DFT results

compound & space group & case & theory & result & measured \\
\hline
InSb$_{3}$Se$_{3}$Te$_{3}$ & R3m, rhombohedral & - & PBE+D3(BJ) & density 6.428 g/cm³; mean distance to the nearest neighbour 2.909 Å; lattice constant a 4.157 Å; lattice constant c 56.96 Å; mean distance from the In site to its 6 nearest neighbours 2.977 Å & - \\
CuPt-ordered GaInSb$_{2}$ & - & - & PBE & density 5.343 g/cm³; mean distance to the nearest neighbour 2.740 Å; lattice constant a 4.545 Å; lattice constant c 22.31 Å; shortest distance from Ga to another atom 2.691 Å & - \\
Sn$_{2}$CdCuO$_{6}$ & R3, rhombohedral & - & PBEsol & density 6.994 g/cm³; mean distance to the nearest neighbour 2.074 Å; lattice constant a 5.410 Å; lattice constant c 14.31 Å; mean distance from the Cu site to its 6 nearest neighbours 2.131 Å & - \\
Mg2Pb2SeTe3 & Fmm2 & - & r2SCAN & density 5.034 g/cm³; mean distance to the nearest neighbour 2.774 Å; lattice constant a 9.156 Å; lattice constant b 9.594 Å; lattice constant c 13.89 Å; mean distance from the Pb site to its 4 nearest neighbours 3.093 Å & - \\
Mg$_{4}$CdS$_{4}$Te & R3m, rhombohedral & - & PBE & density 3.036 g/cm³; mean distance to the nearest neighbour 2.515 Å; lattice constant a 4.157 Å; lattice constant c 51.05 Å; mean distance from the Mg site to its 4 nearest neighbours 2.518 Å & - \\
Si & Ia-3 & - & PBEsol & density 2.588 g/cm³; mean distance to the nearest neighbour 2.337 Å; lattice constant a 6.606 Å; shortest distance from Si to another atom 2.337 Å & density 2.559 g/cm³ (Si-III (gamma), cubic, metastable, after pressure release), a = 6.628 Å (polycrystal, X-ray diffraction) \\
Hf5NbC3N3 & P3m1 & - & PBE & density 12.33 g/cm³; mean distance to the nearest neighbour 2.275 Å; lattice constant a 3.233 Å; lattice constant c 15.82 Å; mean distance from the Hf site to its 6 nearest neighbours 2.289 Å & - \\
SnGeSi$_{2}$N$_{4}$ & I-4, tetragonal & - & PBEsol & density 5.023 g/cm³; mean distance to the nearest neighbour 1.925 Å; lattice constant a 5.173 Å; lattice constant c 7.498 Å; mean distance from the Sn site to its 4 nearest neighbours 2.500 Å & - \\
AuNaO & P4/mmm, tetragonal & - & PBE & density 7.942 g/cm³; mean distance to the nearest neighbour 2.188 Å; lattice constant a 3.461 Å & - \\
delta-Al$_{3}$Ni$_{2}$ & P-3m1, trigonal & - & PBEsol & density 4.880 g/cm³; mean distance to the nearest neighbour 2.420 Å; lattice constant a 3.998 Å; lattice constant c 4.874 Å; mean distance from the Ni site to its 11 nearest neighbours 2.528 Å & density 4.76 g/cm³ (hexagonal), a = 4.036, c = 4.9 Å \\
InYN$_{2}$ & P4/mmm, tetragonal & - & PBE & density 6.853 g/cm³; mean distance to the nearest neighbour 2.412 Å; lattice constant a 3.411 Å; lattice constant c 4.825 Å; mean distance from the In site to its 6 nearest neighbours 2.412 Å & - \\
GaAl$_{2}$In$_{2}$N$_{5}$ & C2, monoclinic & - & PBEsol & density 5.662 g/cm³; mean distance to the nearest neighbour 1.951 Å; lattice constant a 10.29 Å; lattice constant b 4.647 Å; lattice constant c 7.290 Å; β of the conventional cell 134.6 ° & - \\
Sc2Ga2P2SbAs & Pmm2 & - & PBE & density 3.835 g/cm³; mean distance to the nearest neighbour 2.510 Å; lattice constant a 4.042 Å; lattice constant b 4.242 Å; lattice constant c 12.32 Å; mean distance from the Sc site to its 4 nearest neighbours 2.656 Å & - \\
W$_{2}$VN$_{3}$ & R32, rhombohedral & R32 order with 58% unlike pairs & LDA & density 13.70 g/cm³; mean distance to the nearest neighbour 2.096 Å; lattice constant a 4.834 Å; lattice constant c 16.55 Å & - \\
TiZrPbSrO$_{6}$ & I-4, tetragonal & - & LDA & density 7.007 g/cm³; mean distance to the nearest neighbour 2.086 Å; lattice constant a 5.585 Å; lattice constant c 8.052 Å; mean distance from the Zr site to its 6 nearest neighbours 2.071 Å & - \\
Al$_{4}$AsN$_{3}$ & Cm, monoclinic & - & r2SCAN & density 3.592 g/cm³; mean distance to the nearest neighbour 1.969 Å; lattice constant a 12.17 Å; lattice constant b 3.327 Å; lattice constant c 5.755 Å; β of the conventional cell 116.8 ° & - \\